DFT results

NbNi$_{2}$Al (P6$_{3}$/mmc) / GGA-PBEsol / calculated band-gap energy 0.00 eV [experimental value: NbNi2Al (Heusler, Fm-3m): band gap = 0 eV (a metal, no gap)]
Nb$_{3}$W$_{3}$Mo$_{2}$(010) (Immm), film thickness 9.0 Å / HSE06 hybrid DFT / electronic density of states near the Fermi level (within about 0.2 eV) 0.486 states/eV per atom
CaHgBr$_{2}$(11-20) (R-3m), film thickness 18.7 Å / DFT-LDA (remark: doubtful: it includes the strain energy of another functional's geometry) / surface energy 0.22 J/m2
RbMgCrBr$_{6}$ (P312) / optPBE-vdW / total magnetic moment per atom 0.33 μB per atom
arsenopyrite-type rhodium diphosphide / r2SCAN meta-GGA / lattice parameter a 5.766 Å / cell length b 5.810 Å / c-axis length 5.858 Å / density ρ 6.039 g cm⁻³ / mean NN distance 2.252 Å / angle β between the conventional lattice vectors a and c 112.5 degrees [experimental value: a = 5.74, b = 5.79, c = 5.83 Å (powder, on the paper's own axes), density = 6.119 g/cm³ (x-ray)]
scheelite zirconium orthogermanate(101), film thickness 13.3 Å / HSE06 hybrid DFT / calculated smallest valence-to-conduction band gap at the same k-point 5.326 eV
cuprite (dicopper oxide), substitutional Ru impurity at the Cu site (Ru$_{\mathrm{Cu}}$), 1 in every 16 substituted / DFT-LDA (remark: doubtful: the moment doesn't fit the electron count, so bands are partly filled on this k-mesh) / net magnetic moment of the simulation cell (spin only) 2.567 μB / largest atomic spin magnetic moment 1.520 μB
Ba$_{2}$Au$_{3}$Si (Pmm2) / SCAN+rVV10 / electronic density of states near the Fermi level (within about 0.4 eV) 0.522 states/eV per atom
NiAu2 (I4/mmm), Pt substituting for Au, 1 in 18 / N12 / electronic density of states near the Fermi level (within about 0.4 eV) 1.282 states/eV per atom / largest atomic spin magnetic moment 0.002 μB
Sc$_{4}$P$_{3}$S (Cmmm) / GGA-PBEsol / aggregate shear-wave velocity V$_{S}$ 4.520 km/s / Debye temperature from elastic wave velocities 569.9 K
YbAu$_{2}$ (I4/mmm), substitutional Ta impurity at the Yb site (Ta$_{\mathrm{Yb}}$), 1 in every 9 substituted / GGA-PBEsol / substitution energy E$_{sub}$ 1.97 eV
Zr$_{2}$Ta$_{2}$Rh(101) (I4/mmm), film thickness 9.7 Å / GGA-PBEsol / surface energy 2.42 J/m2
CaNbBi$_{2}$O$_{8}$(010) (Cmmm), film thickness 10.7 Å / r2SCAN+D3(BJ) / electronic density of states near the Fermi level (within about 0.2 eV) 0.154 states/eV per atom
calcium monoaluminate(010) (P2$_{1}$/m), film thickness 5.7 Å / DFT-LDA / ionization energy 5.69 eV
InAl3P4 (R3m), neutral P vacancy (site 1 of 4), 32-atom cell, from the pure elements / LAK (remark: doubtful: it includes the strain energy of another functional's geometry) / formation energy E$_{f}$ 2.72 eV
silver tetracyanoborate (P-43m), substitutional Ga impurity at the N site (Ga$_{\mathrm{N}}$), 1 in every 16 substituted / r2SCAN+D3(BJ) / net magnetic moment of the simulation cell (spin only) 2 μB / largest atomic spin magnetic moment 0.808 μB